DFT results

N12 gives Ta<sub>7</sub>Li<sub>6</sub> (R-3m, rhombohedral) (same cell size and shape as Ta<sub>7</sub>Cu<sub>6</sub>) a D(E) averaged from about 0.4 eV below to about 0.4 eV above E<sub>F</sub> of 0.843 states/eV per atom. GGA-PBEsol predicts that a 2D sheet of CdSn<sub>5</sub>O<sub>6</sub> (biaxially strained in plane by -1.6%) has a computed minimum direct energy gap of 1.447 eV. SCAN+rVV10 gives RbCuMnTe<sub>2</sub> (I-4m2, tetragonal) (-2.4% [001] uniaxial strain) a volume per atom of 27.9 Å³ per atom. r²SCAN gives Ir<sub>3</sub>Al (I4/mcm, tetragonal) (pressure: 5 GPa) a (V − V<sub>0</sub>)/V<sub>0</sub> of -1.575 %. PET-OMat-S (machine-learned potential) gives AuGeSb (F-43m) a bulk modulus B of 84 GPa. r²SCAN predicts that Cd<sub>4</sub>HgSe<sub>5</sub> (I4/mmm, tetragonal) has a D(E) averaged from about 0.2 eV below to about 0.2 eV above E<sub>F</sub> of 0.254 states/eV per atom. r²SCAN predicts that GaAl<sub>4</sub>PAs<sub>4</sub> (Imm2, orthorhombic) has a volume per atom of 22.3 Å³ per atom. GGA-PBEsol gives In<sub>5</sub>AlP<sub>2</sub>As<sub>4</sub> (P4mm, tetragonal) (+2% [110] uniaxial strain) a mean transverse strain ε<sub>trans</sub> of -0.374 %. HSE predicts that Ir<sub>8</sub>Te<sub>5</sub>S<sub>7</sub> (P1, triclinic) ((001)-plane biaxial strain: +2.4%) has a computed VBM–CBM gap of 0.51 eV. r²SCAN gives HoBi<sub>2</sub>O<sub>4</sub>I (P4/mmm, tetragonal) a formation energy per atom of -2.16 eV per atom. r²SCAN predicts that Li<sub>5</sub>HCl<sub>4</sub> (I4/mmm, tetragonal) has a hole effective mass (harmonic mean over directions) of 1.856 m_0. HSE06@PBE predicts that C<sub>6</sub>NH<sub>6</sub>Br<sub>3</sub> (P2<sub>1</sub>/m, monoclinic) has a computed VBM–CBM gap of 4.46 eV. r²SCAN predicts that Hf<sub>2</sub>Ti<sub>2</sub>NbN<sub>5</sub> (R-3m, rhombohedral) ((0001)-plane biaxial strain: +2.4%) has a unit-cell parameter a of 3.191 Å, a lattice parameter c of 37.26 Å, a density of 9.335 g/cm³, an avg. NN distance r<sub>NN</sub> of 2.202 Å, a minimum first-shell distance around N of 2.146 Å and a maximum first-shell N–neighbour separation r<sub>max</sub> of 2.272 Å. r²SCAN+rVV10 predicts that Ta<sub>2</sub>V<sub>2</sub>CrRh (Pm, monoclinic) has a volume per atom of 14.5 Å³ per atom. HSE predicts that LaFeO<sub>3</sub> (R-3c, rhombohedral) has a highest spin moment of any atom of 4.245 μB. Measurements on LaFeO3 (Pnma) find an ordered moment of 4 μB (for Fe, 290 K, neutron powder diffraction). PET-OMat-S (machine-learned potential) predicts that CaZn<sub>7</sub>O<sub>12</sub> (Im-3, cubic) has a Voigt–Reuss–Hill shear modulus of 30.27 GPa, a polycrystalline Young's modulus (Hill) of 83.05 GPa, an elastic modulus C<sub>11</sub> of 133.2 GPa, an elastic modulus C<sub>12</sub> of 95.25 GPa, an elastic modulus C<sub>44</sub> of 41.41 GPa and a Poisson's ratio from the Hill-averaged bulk and shear moduli of 0.372. r²SCAN+rVV10 gives Si<sub>2</sub>H<sub>2</sub>Cl<sub>4</sub> (P2<sub>1</sub>/c, monoclinic) (pressure: 2 GPa) a volume per atom of 19.5 Å³ per atom. r²SCAN gives Pb<sub>3</sub>CdSe<sub>4</sub> (I4/mmm, tetragonal) (pressure: 4 GPa) a unit-cell parameter a of 5.967 Å, a lattice parameter c of 11.78 Å, a density of 8.315 g/cm³, an avg. NN distance r<sub>NN</sub> of 2.880 Å, a minimum first-shell distance around Pb of 2.944 Å and a maximum first-shell Pb–neighbour separation r<sub>max</sub> of 3.129 Å. HSE predicts that CaMgAg<sub>4</sub>Si<sub>2</sub>S<sub>8</sub> (Amm2, orthorhombic) (remark: doubtful: it includes the strain energy of another functional's geometry) has a formation energy per atom of -0.81 eV per atom. mBEEF gives Ba<sub>2</sub>RuPbS<sub>6</sub> (P4/mmm, tetragonal) (pressure: 1 GPa) a magnetic moment per atom of 0.31 μB/atom. HSE predicts that Ba3RuFe2Se9 (P-3m1) has a D(E) averaged from about 0.4 eV below to about 0.4 eV above E<sub>F</sub> of 0.397 states/eV per atom, a spin polarization around the Fermi energy of -39.89 % and a highest spin moment of any atom of 3.877 μB. LDA predicts that LuNi<sub>3</sub>Si<sub>2</sub> (P6/mmm, hexagonal) ((0001)-plane biaxial strain: +1.5%) has a D(E) averaged from about 0.2 eV below to about 0.2 eV above E<sub>F</sub> of 0.642 states/eV per atom. r²SCAN predicts that Co2PdSi2 (P4/mbm) (+2.4% biaxial strain in the (100) plane) has a volume per atom of 11.9 Å³ per atom. SOGGA11-X gives CdInGaGeN<sub>4</sub> (I-4, tetragonal) a computed VBM–CBM gap of 3.56 eV.